Simulation summary

- Fe2TiO5 [C2]: r²SCAN+U calculated density 4.80 g/cm3 [experiment: Fe2TiO5 (pseudobrookite, Cmcm): density = 4.39 g/cm³]
- Fe5AlH4 [P-3m1]: r²SCAN calculated density 6.43 g/cm3, energy above the convex hull of competing phases 106 meV atom⁻¹, cohesive energy (E_coh) 3.60 eV atom⁻¹, density of states at the Fermi level 0.40 per eV per atom
- BiSbS3 [Pnma], no spin: r²SCAN+rVV10 average volume per atom 25.0 Å³ per atom
- LiNbO3-type MgTiO3: r²SCAN B0 176 GPa [experiment: MgTiO3 (R-3): bulk modulus = 161 GPa (single crystal, high-pressure single-crystal X-ray diffraction)]
- Mn4Co [R-3m], (20-25) surface: r²SCAN work function φ 3.63 eV
- SbAsS3 [P2_1/c]: r²SCAN+rVV10 calculated band gap Eg 1.89 eV [experiment: SbAsS3 (amorphous): optical gap = 1.87 eV (film, 298 K, indirect allowed Tauc fit, after 532 nm laser illumination, optical transmission)]
- CaSiAs2S6 [P1]: r²SCAN calculated density 2.36 g/cm3, energy above the convex hull of competing phases 106 meV atom⁻¹, cohesive energy (E_coh) 3.73 eV atom⁻¹
- V3Mn2Fe [P-3m1], temperature: 300: Boltzmann equation in r²SCAN mean ratio of phonon line width to phonon frequency at 300 K (DFT-BTE, r2SCAN) 0.14 %, Wigner coherence term as a fraction of the total lattice thermal conductivity at 300 K (r2SCAN, Boltzmann transport) 0.27 %